Simulation summary

AsSbSe2Te (space group R3m), sheet, 3 layers by HSE06@PBE (remark: doubtful) -> calculated band gap 0.60 eV
AlAs, (10-10) film, about 14 Å thick, with N for the outermost As by HSE06 hybrid DFT -> calculated band gap 1.63 eV
rock-salt strontium selenide(110) slab, 11.0 Å film by PBE0@PBE -> calculated band gap 3.26 eV; vs observed: bulk SrSe (NaCl structure, Fm-3m): band gap 3.81 eV (2 K, indirect, X-Gamma)
MoSTe (space group R3m) by rSCAN -> calculated band gap 0.57 eV
Al3GaSc2N6 (space group C2/m) by DFT (PBEsol) -> calculated band gap 1.65 eV
bismuth telluride (space group R-3m) by HSE06 hybrid DFT -> calculated band gap 0.55 eV; vs observed: band gap 0.15 eV (300 K)
tetragonal zirconia(100) slab, 3.6 Å film by DFT-LDA -> calculated band gap 3.49 eV; vs observed: bulk ZrO2 (tetragonal, P42/nmc): band gap 5.8 eV
Sr2CN2Cl2 (space group C2/m), (100) surface, 9.5 Å film by revPBE -> calculated band gap 4.10 eV
In3GaO6 (space group R3) by GW (G0W0@PBE) -> calculated band gap 2.40 eV
hafnium oxide(100) slab (space group P42/nmc), 7.2 Å film by PW91 -> calculated band gap 3.82 eV; vs observed: bulk HfO2 (phase not stated): band gap 5.8 eV (approximate value)
4H-tin disulfide, sheet, 2 layers by HSEsol -> calculated band gap 2.19 eV; vs observed: bulk SnS2 (4-layer polytype, P63mc): band gap 2.22 eV (optical absorption)
cubic SrF2 (space group Fm-3m) by DFT (PBE) -> calculated band gap 6.78 eV